{"formula": "AlCuO6Ti2", "sg": "R3, #146", "case": "neutral missing Cu atom, 40 atoms per supercell", "xc": "r2SCAN", "net spin magnetic moment per cell [μ_B]": 1, "max. atomic spin moment m_s [μ_B]": 0.292}
{"formula": "BaCsSb4", "sg": "Pm, #6", "xc": "PBE", "DOS within ~0.4 eV of E_F [states/eV per atom]": 0.355}
{"formula": "Be3Cu", "sg": "C2/m, #12", "case": "neutral missing Cu atom, 24-site supercell, μ_Cu at the Cu-rich limit", "xc": "PET-OMat-S (machine-learned potential)", "E_f [eV]": 1.4}
{"formula": "rhombohedral germanium selenide", "experimental value": "GeSe (Pnma): smallest direct gap 1.15 eV (single crystal, room-temperature absorption)", "xc": "HSE06", "theoretical direct band gap [eV]": 0.674}
{"formula": "fluorite-type CoSi2", "sg": "Fm-3m", "xc": "PBE", "DOS within ~0.2 eV of E_F [states/eV per atom]": 0.342, "Fermi-surface average of v_F [10⁵ m/s]": 7.498}
{"formula": "C6PbSi5", "sg": "Cm, #8", "case": "P-on-Si substitution (site 3 of 5), 1 of 10 replaced", "xc": "RPBE", "remark": "doubtful: it includes the strain energy of another functional's geometry", "energy of substitution [eV]": 2.1}
{"formula": "zinc-blende gallium antimonide(110)", "case": "slab thickness = 12.8 Å", "experimental value": "electron affinity 4.06 eV (single crystal, (110) face, photoelectric threshold minus gap)", "xc": "WC", "CBM depth below vacuum [eV]": 4.1}
{"formula": "As4GaIn4Sb(11-20)", "sg": "R3m, #160", "case": "slab thickness = 8.6 Å", "xc": "LAK", "CBM depth below vacuum [eV]": 3.8}